Computed values

[DFT-r2SCAN] TeO2 [P212121]: lowest ω_opt(Γ) (< 0 if imaginary) = 53.79 cm⁻¹, lattice thermal conductivity at room temperature, averaged over x, y and z = 2.543 W/mK, average lattice thermal conductivity of the isotopically pure crystal at room temperature = 2.553 W/mK [experimental value: TeO2 (paratellurite, P41212): thermal conductivity = 3 W/(m K) (single crystal)]
[HSE06+D3(BJ)] As4S3O [P1], +3% biaxial strain in the (001) plane: calculated band gap E_g = 0.64 eV
[DFT-r2SCAN] KCu2SbSe4 [I-42m]: elastic tensor component C11 = 64.29 GPa, elastic tensor component C12 = 49.46 GPa, elastic tensor component C13 = 36.95 GPa, elastic tensor component C33 = 35.02 GPa, elastic tensor component C44 = -0.40 GPa
[DFT-r2SCAN] Mg3Y2La [No. 123]: density of states within about 0.2 eV of the Fermi energy = 1.192 states/eV per atom, G_Hill = 18.98 GPa, VRH-averaged elastic modulus E = 48.93 GPa, elastic tensor component C11 = 47.86 GPa, elastic tensor component C12 = 33.82 GPa, elastic tensor component C13 = 34.41 GPa
[DFT-r2SCAN] In3Ga2P4As [No. 44], (001) in-plane biaxial strain of -1%: elastic strain energy = 1.640 meV/atom, average in-plane normal stress (+ tensile, − compressive) = -1.109 GPa
[optB88-vdW] Zr8AgAuIn2 [C2/m], +3% biaxial strain in the (001) plane, other dimensions held: density of states within about 0.4 eV of the Fermi energy = 1.040 states/eV per atom
[DFT (LDA)] RbNa2Sc3S6 [No. 8] (remark: doubtful): electron effective mass m* = 0.85 mₑ
[PET-OMAD-S (machine-learned potential)] PbGe3Si8 [P3m1] (remark: metallic, and in good metals electrons carry most of the heat; the lattice part leaves out scattering by electrons, so may be too high): lowest ω_opt(Γ) (< 0 if imaginary) = 32.33 cm⁻¹, lattice thermal conductivity at room temperature, averaged over x, y and z = 15.80 W/mK, phonon thermal conductivity perpendicular to the c-axis at room temperature = 20.94 W/mK, lattice thermal conductivity in the c direction at room temperature = 5.524 W/mK, average lattice thermal conductivity of the isotopically pure crystal at room temperature = 17.46 W/mK
[PET-OMat-S (machine-learned potential)] Pb2Ge3S2Se3 [No. 160], at 0.5 GPa (remark: without LO-TO splitting): ω_max(Γ) = 236 cm⁻¹
[DFT-PBEsol] magnesium monosulfide [No. 136]: cell volume per atom = 23.5 Å^3/atom [experimental value: MgS (Fm-3m): volume = 17.61 Å³/atom (diffraction)]
[DFT (LDA)] NbNi2 [No. 139]: calculated band gap E_g = 0.00 eV
[DFT-PBEsol] Rb2PdF3Cl [No. 38], shear strain of +6.75% between the [001] and [010] directions: elastic strain energy = 4.085 meV/atom, shear stress component = 0.875 GPa
[DFT-PBEsol] K4IClBr2 [I-4]: ρ_calc = 2.010 g/cm³, mean NN distance = 3.105 Å, unit-cell parameter a = 7.438 Å, c-axis length = 14.29 Å, ⟨d_NN⟩ (K site, 4-fold coordination) = 3.184 Å
[DFT-PBEsol] LaCu2Zn2 [No. 139], (110) in-plane biaxial strain of +1%: lowest ω_opt(Γ) (< 0 if imaginary) = 88.56 cm⁻¹
[DFT-PBEsol] SrP4 [No. 14]: G_Hill = 17.40 GPa, VRH-averaged elastic modulus E = 46.29 GPa, ν (Hill average) = 0.330, longitudinal wave speed c_L in a polycrystal = 4.918 km/s, isotropic aggregate V_S = 2.475 km/s, Debye characteristic temperature from elastic data = 283.6 K
[DFT-r2SCAN] W5Mo [No. 164], same cell size and shape as Ta5Mo: mean NN distance = 2.834 Å, average distance from the W site to its first coordination shell = 3.002 Å
[SevenNet-0 (machine-learned potential)] boron trisulfide [No. 36], uniaxially strained by +0.5% along [100]: elastic strain energy = 0.111 meV/atom, applied uniaxial stress (σ > 0 for tension) = 0.484 GPa
[DFT-PBEsol] Ca6InGaO2 [No. 225], at 2 GPa: density of states within about 0.2 eV of the Fermi energy = 0.743 states/eV per atom
[DFT-r2SCAN] Cs2Ac2SeS3 [Pm], -0.8% uniaxial strain along [100]: cell volume per atom = 36.1 Å^3/atom
[TM] AlB4N5 [No. 82], (001) in-plane biaxial strain of +3%: elastic strain energy = 22.82 meV/atom, average in-plane normal stress (+ tensile, − compressive) = 17.88 GPa
[DFT-r2SCAN] TiCo2In [No. 225], same cell size and shape as HfCo2In (remark: doubtful): lowest ω_opt(Γ) (< 0 if imaginary) = 156.7 cm⁻¹
[DFT (LDA)] YAgTe2 [No. 164]: elastic tensor component C44 = 28.75 GPa, ν (Hill average) = 0.322, longitudinal wave speed c_L in a polycrystal = 3.762 km/s, isotropic aggregate V_S = 1.928 km/s, Debye characteristic temperature from elastic data = 215.2 K
[DFT-r2SCAN] CaHgBr2 [No. 166]: cell volume per atom = 36.7 Å^3/atom
[evGW0@r2SCAN] AgCdInSe3 [Cm]: calculated E_g^dir = 0.497 eV
[PET-OMat-S (machine-learned potential)] BaSr2ZrAl2O9 [No. 164], (0001) in-plane biaxial strain of -1%: cell volume per atom = 12.5 Å^3/atom
[DFT-r2SCAN] Sn2Ge2S2TeSe [No. 6] (remark: doubtful: it includes the strain energy of another functional's geometry): formation enthalpy = -0.29 eV atom⁻¹
[DFT-PBEsol] ordered InAs0.25Sb0.75 [No. 115]: formation enthalpy = -0.09 eV atom⁻¹
[rVV10] beta-diarsenic tritelluride [No. 166], uniaxially strained by -1.5% along [0001] (remark: without LO-TO splitting): ω_max(Γ) = 181 cm⁻¹ [experimental value: unstrained As2Te3 (R-3m): highest zone-centre phonon = 198.3 cm⁻¹ (powder, 295 K, Raman scattering)]
[PBEsol+DMFT] 1T-TiTe2 [P-3m1]: largest long-lived d-shell local moment in the paramagnetic state = 0.110 μ_B, largest unscreened (instantaneous) d-shell local moment = 1.546 μ_B, quasiparticle mass enhancement factor m*/m_b = 1.151
[HISS+SOC] chalcopyrite CuBSe2 [No. 122], (100) in-plane biaxial strain of -4.5%: calculated band gap E_g = 2.33 eV
[DFT-PBEsol] HgZn3Se4 [P3m1], on the lattice of HgZn3S4: calculated band gap E_g = 0.59 eV
[vdW-DF2] Nb3IrPd2 [No. 123]: formation enthalpy = -0.36 eV atom⁻¹